First-principles data

| Crystal | Space group | Method | Result | observed |
|---|---|---|---|---|
| K3SmGa3B12S12I | P6322 | PBEsol | lattice constant a 12.936 Å; lattice constant c 9.159 Å | a = 12.921, c = 9.318 Å (293 K, diffraction) |
| D023 zirconium trialuminide | - | BEEF-vdW | lattice constant a 4.014 Å; lattice constant c 17.291 Å | a = 4.009, c = 17.261 Å (diffraction) |
| rhombohedral neodymium aluminate | - | HSE06+D3 | lattice constant a 5.281 Å; lattice constant c 12.770 Å | a = 5.322, c = 12.916 Å |
| B2 ZrRu | - | rev-vdW-DF2 | lattice constant a 3.252 Å | a = 3.25 Å (diffraction) |